Simulation summary

When trigonal ordered CdS0.5Se0.5 (P3m1) (biaxial ε∥ = +2.4%, (10-10) plane) is calculated with Stillinger-Weber (force field), the volume is 27.1 Å³ per atom. When rhombohedral Al2Se3 (R3) (biaxial ε∥ = +2.25%, (0001) plane) is calculated with DFT-r2SCAN, the hole mass (harmonic mean over directions) is 1.473 m_e, the energy relative to the unstrained cell is 7.522 meV/atom and the mean in-plane stress, positive in tension is 2.063 GPa. When cubic K4SnS4 (P-43m) is calculated with revPBE, the computed band gap is 1.85 eV. We ran rigid-ion Morse (force field) on trigonal BaSrCaMgSi2O8 (P3m1) (-3% [0001] uniaxial strain) and found that its energy relative to the unstrained cell is 8.729 meV/atom and its uniaxial stress, positive in tension is -7.352 GPa. We ran DFT-r2SCAN on orthorhombic ordered W0.75Mo0.25S2 (Imm2) and found that its computed band gap is 0.95 eV. In experiments on W0.75Mo0.25S2 (alloy, P63/mmc), the optical gap is 1.9 eV (1 layer, reflectance contrast at room temperature). When HfTi3Si2Ge2 (Pm) is calculated with PET-OMAD-S (machine-learned potential), the formation energy is -0.77 eV per atom. When CLYC (Cs2LiYCl6) (biaxial ε∥ = +0.5%, (110) plane) is calculated with HSE06@PBE, the computed smallest direct gap is 6.548 eV. Experimentally, unstrained Cs2LiYCl6 (Fm-3m) has a band gap of 7.5 eV (estimate from optical spectroscopy). We ran PET-MAD-S 1.6 (machine-learned potential) on RuWTi2O8 (Cm) and found that its shear modulus (Hill average) is 64.45 GPa, its Young's modulus (Hill average) is 171.0 GPa, its Poisson's ratio (Hill average) is 0.327, its longitudinal speed of sound in a polycrystal is 6.571 km/s, its transverse speed of sound in a polycrystal is 3.333 km/s and its elastic Debye temperature is 484.1 K. We ran DFT-r2SCAN on rhombohedral CdZnSeTe (R3m) (+1.5% [1-100] uniaxial strain) and found that its volume is 28.7 Å³ per atom. We ran DFT-r2SCAN on hexagonal WGe2 (P6_222) and found that its volume is 15.1 Å³ per atom. When tetragonal Li2FeTe2 (P-4m2) is calculated with DFT-r2SCAN (remark: not the ground state), the net magnetic moment is 0.80 μB per atom. We ran EAM (force field) on B11 TiCu (P = 8 GPa) and found that its lowest optical phonon at the zone centre (negative if imaginary) is 184.5 cm⁻¹. We ran WC on tetragonal Ni2Ag3Al3 (P4mm) and found that its computed band gap is 0.00 eV. When SnSi4C5 (P3m1) (+1.5% uniaxial strain along [11-20]) is calculated with DFT-PBEsol (remark: without LO-TO splitting), the highest zone-center phonon frequency is 911 cm⁻¹. We ran DFT-PBEsol on spinel AlV2O4 (Fd-3m) (starting space group Imma) (remark: not the ground state) and found that its density of states within about 0.4 eV of the Fermi level is 0.613 states/eV per atom, its spin polarisation near the Fermi level is 3.50 % and its largest spin moment on one atom is 0.399 μB. When orthorhombic Fe6Co5Ni (Cmmm) is calculated with DFT (LDA), the net magnetic moment is 2.11 μB per atom.